DFT results

Crystal  Space group  Functional  Remark  Result  measured
ordered Mg$_{0.125}$Hg$_{0.625}$Zn$_{0.25}$  Amm2  r²SCAN  -  mass density 11.02 g/cm3; formation energy with respect to competing phases 106 meV atom⁻¹; E$_{coh}$ per atom 0.83 eV per atom; N(E$_F$) 0.32 per eV per atom  -
Zn$_{15}$Cu$_8$Te$_6$  P-4m2  DFT-LDA  -  mass density 7.17 g/cm3; N(E$_F$) 0.19 per eV per atom  -
CsCdF3  P63/mmc, no. 194  r²SCAN  without LO-TO splitting  highest optical phonon frequency at Γ 390 cm^-1  -
ordered Hf$_{0.5}$Ti$_{0.5}$O$_2$  Cmm2  r²SCAN  -  ε$_s$ 34.0  Hf0.5Ti0.5O2 (alloy, Pbcn): static permittivity = 33 (293 K, dielectric measurement at 1 kHz)
LiGa2Al2  I4/mmm  r²SCAN  -  volume per atom 18.5 Å^3/atom  -
Zr$_4$AlN$_5$  P3m1  r²SCAN  -  smallest eigenvalue of the plasma frequency tensor 0.71 eV; solar-weighted absorptance of a planar surface 27 %; plasmonic quality factor −ε$_1$/ε$_2$ at 800 nm 0.33; reflectivity at 800 nm 76 %; daylight transmittance at a film thickness of 10 nm 64 %; polarization-dependent reflectance difference (800 nm) 1 points  -
KRbGe$_2$I$_6$  R3  r²SCAN  -  volume per atom 44.2 Å^3/atom  -
Tl$_4$SiO$_4$  I4$_1$/a  r²SCAN  -  mass density 7.34 g/cm3; formation energy with respect to competing phases 20 meV atom⁻¹; E$_{coh}$ per atom 4.23 eV per atom  -
CsK3Se2  Pn-3m  r2SCAN+rVV10  -  ε$_s$ 6.3  -
AgC2O2  C2/m  r²SCAN  -  ΔE$_f$ -0.39 eV per atom  -
ThB$_2$C$_2$  I4/mcm  r²SCAN  -  ΔE$_f$ -0.44 eV per atom  -
ZnCN$_2$  R-3m  r²SCAN  -  mass density 4.13 g/cm3; formation energy with respect to competing phases 52 meV atom⁻¹; E$_{coh}$ per atom 4.76 eV per atom  -
AcBa$_2$SbO$_6$  R-3  r2SCAN+rVV10  -  ΔE$_f$ -2.88 eV per atom  -
Ni$_2$SrP$_4$  Fddd  r²SCAN  -  volume per atom 16.7 Å^3/atom  -
CuNaTe  P2$_1$/m  r2SCAN+rVV10  -  mass density 5.36 g/cm3; E$_{coh}$ per atom 3.16 eV per atom  -
CsKLiGaF6  P4/nmm  r2SCAN, of the electrons alone, at long wavelengths  -  optical index n 1.477; birefringence magnitude 0.004  -